cubic ScAl3N4 (No. 221); DFT (PBE); largest normal-mode wavenumber at the simulation cell's Brillouin-zone center: 690.8 cm^-1; ΔH_mix relative to ScN (Fm-3m) and AlN (Fm-3m): 168.5 meV per atom
orthorhombic MgZnO2 (100) (No. 31), 5.0-Å-thick slab; DFT (PBE); ⟨dNN⟩: 1.922 Å; separation of the film's two opposite outermost atomic planes: 3.314 Å; minimum nearest-neighbour distance: 1.892 Å
1T-TiSSe; DFT (LDA); volume per atom: 19.0 Å3/atom
tetragonal WSi2 (I4/mmm), (110) surface, 6.9 Å film; PET-MAD-S 1.6 (machine-learned potential); specific surface energy: 2.31 J/m²
rhombohedral Ge3Si3N8 (No. 146), neutral missing nitrogen atom (v_N) (next to 3 Si), 28-atom host supercell; DFT (PBEsol); mean outward displacement of first-shell atoms from the defect site: -0.006 Å; maximum host-atom displacement: 0.127 Å
rhombohedral BAlAsSb (No. 160); DFT (PBEsol); volume per atom: 20.5 Å3/atom
orthorhombic Sn5ZnO6 (No. 25); PBE+D3(BJ) (remark: without LO-TO splitting); highest-frequency Γ mode without LO–TO splitting: 534 cm^-1
trigonal H2NiO2 (No. 164), copper substitutional on nickel (Cu_Ni), 1 of 9 replaced; r2SCAN0 (remark: doubtful); calculated largest energy gap near the Fermi level: 3.091 eV; calculated HOMO-LUMO gap: 3.091 eV; net μ_spin per cell: 15 Bohr magnetons; maximum spin magnetic moment on a single atom: 1.773 Bohr magnetons; vs experimental value: undoped H2NiO2 (P-3m1): band gap 3.5 eV (powder, UV-Vis diffuse reflectance edge)
Zn6S5Se (P1), neutral S vacancy (site 4 of 5), 24-atom cell; DFT (PBE); mean outward displacement of first-shell atoms from the defect site: -0.161 Å; maximum host-atom displacement: 0.752 Å
trigonal Fe3Co2Ni (No. 164); MEAM (force field) (remark: without LO-TO splitting); highest-frequency Γ mode without LO–TO splitting: 295 cm^-1
trigonal In2GaAlP4 (11-20) (No. 156), 10.1-Å-thick slab; PET-OMat-S (machine-learned potential); specific surface energy: 0.54 J/m²
rhombohedral InGaSe2 (No. 160), freestanding sheet, 4 layers thick; PBE+D3(BJ); calculated Eg (direct): 0.601 eV
CuInTe2 (C2/m); PET-OMAD-S (machine-learned potential) (remark: without LO-TO splitting); highest-frequency Γ mode without LO–TO splitting: 138 cm^-1
GeSi3O8 (Immm), Ag substituting for Si (site 2 of 2), 1 in 9; DFT (r2SCAN) (remark: doubtful); calculated largest energy gap near the Fermi level: 2.525 eV
Al5PAs3Sb (Imm2), (010) surface, 4.1 Å film; DFT (PBEsol); calculated band-gap energy: 1.34 eV
SnGeSeTe (Cm); DFT (PBEsol) (remark: without LO-TO splitting); highest-frequency Γ mode without LO–TO splitting: 160 cm^-1